compound	symmetry	case	method	remark	result	observed
L12 Cu3Pd	-	under uniaxial strain of -0.75% in the [110] direction	r2SCAN	doubtful: the k-mesh, or the interpolation on it, may be too coarse	density of states within about 0.2 eV of the Fermi energy 0.360 states/eV per atom; average band velocity magnitude at EF 7.304 10⁵ m/s	-
Co3Ti	Fm-3m	-	LDA	-	average volume per atom 11 Å³ per atom	Co3Ti (Pm-3m): volume = 11.38 Å³/atom (diffraction)
Hf6Ga2B	P4/mmm	-	PBEsol	-	formation energy from the elements -0.3 eV/atom	-
GaPt8Ge2	Immm	-	r2SCAN	-	crystal density 17.33 g/cm^3; mean distance to the closest neighbouring atom 2.542 angstrom; lattice parameter along the a axis 3.967 angstrom; b-axis lattice constant 7.216 angstrom; lattice constant c 11.88 angstrom; mean first-shell distance ⟨R⟩ for the Pt site 2.800 angstrom	-
Ti2SiSbTe2	P-4m2	-	LDA	-	lowest optical-branch frequency at the BZ center (negative for an imaginary mode) 91.44 cm-1	-
Zn2CaO3	Immm	under an applied pressure of 10 GPa	B3LYP	-	computed smallest valence-to-conduction band gap at the same k-point 4.325 eV	-
lithium arsenate	P-43n	biaxially strained by +3% in the (001) plane, cell otherwise fixed	LAK	-	median photon energy hν for optical transitions 11.17 eV	-
TaGd6O12	R-3	-	PBEsol	-	magnetic moment per atom 2.2 Bohr magnetons per atom	-
Sr2Pb2Mg2P2BiSb	Cm	-	HSE12	-	computed smallest valence-to-conduction band gap at the same k-point 1.080 eV	-
Ga4N2PAs	Pmm2	-	r2SCAN+D3(BJ)	-	R(589 nm) 28.73 %; 589 nm refractive index 3.100; k at 589 nm 0.767; 193 nm refractive index 1.759; k at 193 nm 1.758	-
HgMn6Te7	I-4m2	-	MACE-MPA-0 (machine-learned potential)	-	elastic constant C44 16.62 GPa; Poisson's ratio (Voigt–Reuss–Hill average) 0.357; longitudinal wave velocity of the polycrystalline aggregate 3.310 km s⁻¹; transverse sound velocity vt of the polycrystalline aggregate 1.559 km s⁻¹; Debye temperature from elastic constants 161.9 K	-
BiSb7O12	P1	-	LDA	doubtful: it includes the strain energy of another functional's geometry	formation energy from the elements -1.4 eV/atom	-